* SmTiO3 (Pnma): r²SCAN (remark: 4f moments left out; the magnetic order is undecided) net magnetic moment 0.2 μB per atom
* Fr2PdBr2Cl2 (Pmm2): r2SCAN+rVV10 net magnetic moment 0.0 μB per atom
* BaPdS2 (Cmcm): r²SCAN net magnetic moment 0.0 μB per atom
* H2O2Pb (Fdd2): r2SCAN+rVV10 net magnetic moment 0.0 μB per atom
* InPa2Rh2 (P4/mbm): r²SCAN net magnetic moment 0.0 μB per atom
* FeHO2 (Pnnm): r²SCAN net magnetic moment 0.0 μB per atom
* O8PbSe2Tl2 (R-3m): r2SCAN+rVV10 net magnetic moment 0.0 μB per atom
* GdBO3 (P21): r2SCAN+rVV10 (remark: the magnetic order is undecided) net magnetic moment 1.4 μB per atom [measured: GdBO3 (C2/c): saturation moment per atom = 1.32 μB (powder, 2 K, magnetisation saturated in 9 T)]
* AuBr4Li (C2/c): HSE06+D3 net magnetic moment 0.0 μB per atom
* AcCoO3 (R-3c): r²SCAN net magnetic moment 0.4 μB per atom
* Mg3O6W (R-3): r²SCAN net magnetic moment 0.0 μB per atom
* AlIr2Mn (I4/mmm): r²SCAN net magnetic moment 1.0 μB per atom